Calculated properties

VNb2 (space group Cmmm) was studied in PET-MAD-S 1.6 (machine-learned potential), where its atomic volume equals 16.7 Å^3/atom.
Ga3AlPSb3 (space group Cm, no. 8) was studied in r2SCAN, where its atomic volume equals 26.6 Å^3/atom.
RaSnF6 (space group R-3, no. 148) (at a pressure of 6 GPa) was studied in PET-MAD-S 1.6 (machine-learned potential), where its atomic volume equals 13.9 Å^3/atom.
Within HISS, La4BiSbO4 (space group Cmmm, no. 65) is found to have an atomic volume of 23.2 Å^3/atom.
anti-ThCr2Si2-type Er2BiO2 (space group I4/mmm) was studied in r2SCAN, where its atomic volume equals 20.5 Å^3/atom.
Within r2SCAN+D4, LiSrCuCl6 (space group P312, no. 149) is found to have an atomic volume of 23.7 Å^3/atom.
Within PBEsol, Nb3C2 (space group R3m, no. 160) is found to have an atomic volume of 12.8 Å^3/atom.
Within MS0, CoPtSi4 (space group R-3m) is found to have an atomic volume of 14.1 Å^3/atom.
Within MACE-MPA-0 (machine-learned potential), SrZrP2O8 (space group C2/m, no. 12) is found to have an atomic volume of 14.7 Å^3/atom.
NiCuC4N4 (space group Cmcm, no. 63) was studied in rVV10, where its atomic volume equals 15.2 Å^3/atom.
Within LDA, Co2AlGe2 (space group P-3m1, no. 164) is found to have an atomic volume of 12.8 Å^3/atom.
Within HSE06, EuScZn4 (space group Pmmm, no. 47) is found to have an atomic volume of 20.2 Å^3/atom.
AgCuGa2SeSTe2 (space group P1) was studied in SevenNet-l3i5 (machine-learned potential), where its atomic volume equals 26.0 Å^3/atom.
Within rVV10, Ge4F4I3Br (space group Cm, no. 8) is found to have an atomic volume of 24.9 Å^3/atom.
Within r2SCAN, In4AlP2Sb3 (space group R3m) is found to have an atomic volume of 30.1 Å^3/atom.
Within HSE06, In5GaS8 (space group I-4, no. 82) (at a pressure of 2 GPa) is found to have an atomic volume of 22.4 Å^3/atom.
Zr2NbN3 (space group Immm, no. 71) was studied in HISS, where its atomic volume equals 11.4 Å^3/atom.
Hf2ZrSSe5 (space group Cm, no. 8) (-1% (001) biaxial strain) was studied in HSE06+D3, where its atomic volume equals 24.8 Å^3/atom.
Within BLYP, NaHf2N3 (space group P-3m1) is found to have an atomic volume of 13.1 Å^3/atom.
Within PBEsol, TaV2C2 (space group R-3m, no. 166) is found to have an atomic volume of 10.9 Å^3/atom.
Within PBEsol, Mn2NiPt9 (space group P-3m1, no. 164) is found to have an atomic volume of 14.3 Å^3/atom.
Within LDA, ZrTe2 (space group R-3m) is found to have an atomic volume of 29.4 Å^3/atom.
In experiments on TaC (Fm-3m), the volume is 11.04 Å³/atom (diffraction). Within N12, rock-salt TaC is found to have an atomic volume of 10.7 Å^3/atom.
Experiment gives ZrSiSe (P4/nmm) a volume of 18.30 Å³/atom (diffraction). ZrSiSe (space group P4/nmm, no. 129) was studied in r2SCAN, where its atomic volume equals 19.1 Å^3/atom.